Simulation summary

| formula | symmetry | case | experiment | functional | calculated smallest direct gap [eV] |
|---|---|---|---|---|---|
| scandium orthoniobate (ScNbO4) | I4_1/a | (0 0 1)-oriented surface, 5.3 Å thick film | bulk ScNbO4 (monoclinic wolframite-type, P2/c): band gap 4.8 eV (powder, UV-vis diffuse reflectance) | PBE | 3.791 |